scandium zinc aluminum oxide (ScZnAlO4) (R3m, #160), -1% biaxial strain in the (0001) plane; PET-OMAD-S (machine-learned potential); volume 10.6 Å³/atom
lead germanide (Pb3Ge5) (Cm, #8); DFT-PBE; formation energy 0.24 eV/atom
B1 sodium fluoride, -1% biaxial strain in the (001) plane; MACE-MPA-0 (machine-learned potential); energy relative to the unstrained cell 0.731 meV/atom; mean in-plane stress, positive in tension -0.893 GPa
indium gallium aluminum arsenide (InGaAlAs3) (Pmm2, #25); r²SCAN+D3(BJ); calculated smallest direct gap 0.981 eV
cubic diamond (carbon), +1% biaxial strain in the (110) plane; PET-OMat-S+D3(BJ) (machine-learned potential); lowest optical phonon at the zone centre (negative if imaginary) 1226 cm⁻¹
wurtzite zinc(II) selenide (P63mc, #186), +1% biaxial strain in the (0001) plane; PET-MAD-S 1.6 (machine-learned potential); energy relative to the unstrained cell 1.713 meV/atom; mean in-plane stress, positive in tension 1.194 GPa
cobalt nickel silicide (CoNiSi4) (P4/mmm, #123), -2.4% biaxial strain in the (001) plane; GFN1-xTB (tight binding); volume 14.1 Å³/atom
indium gallium aluminum oxide (InGaAl2O6) (R3, #146), -2.4% biaxial strain in the (0001) plane; PBE+D3(BJ); energy relative to the unstrained cell 17.98 meV/atom; mean in-plane stress, positive in tension -12.47 GPa
defect chalcopyrite cadmium selenogallate; DFT-r2SCAN (remark: without LO-TO splitting); highest zone-center phonon 252 cm-1 [measured: highest zone-centre phonon = 257 cm⁻¹ (single crystal, room-temperature Raman)]
tantalum tungsten nitride (Ta3W3N4) (P4mm, #99), +0.75% uniaxial strain along [001]; DFT-r2SCAN; lattice constant a 3.025 Å; lattice constant c 12.83 Å; density 16.27 g/cm³; mean distance to the nearest neighbour 2.188 Å; shortest distance from W to its first shell of neighbours 2.174 Å; longest distance from W to its first shell of neighbours 2.301 Å
HgCl (I4/mmm), +1% biaxial strain in the (100) plane; DFT (LDA); energy relative to the unstrained cell 0.541 meV/atom; mean in-plane stress, positive in tension 0.355 GPa
SnGeSe2, sheet; DFT-PBE; lowest optical phonon at the zone centre (negative if imaginary) 55.40 cm⁻¹
beta-trisilicon tetranitride, -1.5% uniaxial strain along [0001]; DFT-PBEsol; lattice constant a 7.648 Å; lattice constant c 2.867 Å; density 3.207 g/cm³; mean distance to the nearest neighbour 1.730 Å; shortest distance from Si to its first shell of neighbours 1.730 Å; longest distance from Si to its first shell of neighbours 1.740 Å [measured: unstrained Si3N4 (β, P63/m): a = 7.608, c = 2.91 Å, density = 3.1 g/cm³ (ceramic, hot-pressed)]
Ga3Al3As5Sb (P3m1), -2% biaxial strain in the (0001) plane; DFT-PBEsol; strain normal to the (0001) plane 1.068 %
Sr2ZrGeO6 (Amm2); DFT (LDA); hole mass (harmonic mean over directions) 1.443 m_e
magnesium cadmium zinc oxide (Mg2CdZnO4) (P4/mmm, #123), -1% biaxial strain in the (100) plane; MACE-MPA-0 (machine-learned potential); energy relative to the unstrained cell 1.580 meV/atom; mean in-plane stress, positive in tension -2.351 GPa
CuCo2 intermetallic (P-6m2, #187); DFT (LDA); calculated band gap 0.00 eV
iron niobium sulfide (FeNbS4) (P-6m2, #187), spins ferromagnetic; r²SCAN+rVV10; magnetic moment 0.30 μB/atom
RbLaMnO3 (C2/m); DFT-r2SCAN; magnetic moment 0.00 μB/atom
WMoO4 (P-421m); PET-MAD-S 1.6 (machine-learned potential); shear modulus (Hill average) 131.7 GPa; Young's modulus (Hill average) 336.8 GPa; elastic constant C11 358.0 GPa; elastic constant C12 260.6 GPa; elastic constant C13 145.7 GPa; elastic constant C33 463.3 GPa
W3GeSi5 (Cm, #8); DFT-PBEsol; density of states within about 0.2 eV of the Fermi level 0.103 states/eV per atom
antimony telluride iodide (P21/c, #14); GLLB-SC; electron effective mass 0.24 m_e
B2NP (P-6m2, #187); DFT (LDA); calculated band gap 0.35 eV
magnesium zinc oxide (MgZn7O8) (Pm, #6), +1.6% uniaxial strain along [010], other dimensions held; r²SCAN+D3(BJ); calculated band gap 1.38 eV